Calculations on cubic inverse perovskite Sr₃GeO with LDA yield a cell volume per atom of 24 Å³/atom. When Sr3GeO (Pnma) is measured, the volume is 25.73 Å³/atom (diffraction).

With PBEsol, we obtain for Ni₄PtZr (space group F4̄3m) a cell volume per atom of 13 Å³/atom.

Calculations on Li2BeSiSe4 (space group I-4) with PBEsol yield a cell volume per atom of 21 Å³/atom.

With AM05, we obtain for NiCu₂ (space group Cmcm) a cell volume per atom of 11 Å³/atom.

With r2SCAN, we obtain for cubic dimagnesium silicide a cell volume per atom of 21 Å³/atom. When Mg2Si (Fm-3m) is measured, the volume is 21.34 Å³/atom (diffraction).

With PBEsol, we obtain for CaPb₂AsBr₂Cl (space group P4/mmm) a cell volume per atom of 31 Å³/atom.

With PET-MAD-S 1.6 (machine-learned potential), we obtain for CdAs2 (space group I4122) (-3% biaxial strain in the (001) plane) a cell volume per atom of 25 Å³/atom.

Calculations on Al₇N₂P₄As (space group R3m) with r2SCAN+D3(BJ)-ATM yield a cell volume per atom of 18 Å³/atom.